Calculated properties

Within PBE, the (11-20) face of rhombohedral beryllium palladium fluoride BePdF6 (space group R-3) (9.6-Å-thick slab) is found to have an ionization potential of 9.39 eV. A (010) film of AlBN2 (about 10 Å thick (on the ordered crystal's own axes)) was studied in PBE, where its ionization potential equals 5.23 eV. A sheet of Hf2ZrS6 (space group P-31m) (4 layers) was studied in HSE06@PBE, where its ionization potential equals 6.85 eV. Within HSE06@PBE, the (100) face of rutile tin dioxide (space group P42/mnm) (14.5-Å-thick slab) is found to have an ionization potential of 9.39 eV. Experimentally, SnO2 (rutile, P42/mnm) has an ionisation energy of 8.5 eV.